Computed values

Compound	Space group	Case	Theory	Remark	Result	observed
Hg₂Mg₃S₄Se	R3m, #160	sheared by +3% between the [112̄0] and [0001] axes	HSE06	-	computed bandgap energy 1.5 eV	-
TiSn2TaSe3S5	Pm	-	r²SCAN+D3(BJ)	-	formation energy -0.9 eV atom⁻¹	-
IrCo₈	I4/mmm, #139	-	PBEsol+DMFT	-	long-time d-shell moment in the paramagnet (maximum over sites) 0.595 Bohr magnetons; largest equal-time local magnetic moment of any d shell 1.584 Bohr magnetons; quasiparticle mass enhancement factor m*/m_b 1.919	-
Pt₂Pd₃	I4/mmm, #139	-	r2SCAN	-	mean atomic volume 15 Å³/atom	-
MnAu₃Ga	P2₁/m, #11	(010)-layered antiferromagnetic order	PBEsol	-	total magnetic moment per atom 0.0 μB per atom	-
Ba₂Mg₄Si₃GeO₁₄	Pm, #6	-	r2SCAN	-	mean atomic volume 14 Å³/atom	-
LaCuO3	Pm-3m	-	PBEsol	-	mean atomic volume 11 Å³/atom	LaCuO3 (P4/mmm): volume = 11.59 Å³/atom (diffraction)
Zr₃NbSe₈	P6̄m2, #187	-	rev-vdW-DF2	-	formation energy -1.1 eV atom⁻¹	-
Mg2Cd2S3Se	P4/mmm	-	HSE06	doubtful: it includes the strain energy of another functional's geometry	formation energy -1.0 eV atom⁻¹	-
SrO	P63/mmc	+1% biaxial strain in the (11-20) plane	PBEsol	-	mean atomic volume 17 Å³/atom	unstrained SrO (Fm-3m): volume = 17.19 Å³/atom (298 K, diffraction)
Ti3TaC3	Cmcm	-1.6% biaxial strain in the (010) plane	HSE06	-	mean atomic volume 11 Å³/atom	-
CdPbHg6Se8	Pm	-	LDA	doubtful: it includes the strain energy of another functional's geometry	formation energy -0.2 eV atom⁻¹	-
ReO3-type uranyl oxide	-	-	HSE06	doubtful	ΔE (vs. P212121 phase) 15.46 meV per atom	-
PbCu₃InS₄	Ama2, #40	in the unit cell of BaCu₃InS₄	HSE06	-	absorption edge at α = 10 μm⁻¹ 2.416 eV; reflectance at 589 nm 30.66 %; refractive index n (λ = 589 nm) 3.471; optical extinction coefficient at a wavelength of 589 nm 0.175; refractive index n (λ = 193 nm) 2.299; optical extinction coefficient at a wavelength of 193 nm 1.949	-
Sr₂ZrO₂Se₂	I4/mmm, #139	-	LDA	-	mean atomic volume 19 Å³/atom	-
Ni₂Pd₅	C2/m, #12	-	MACE-MPA-0 (machine-learned potential)	-	mean atomic volume 14 Å³/atom	-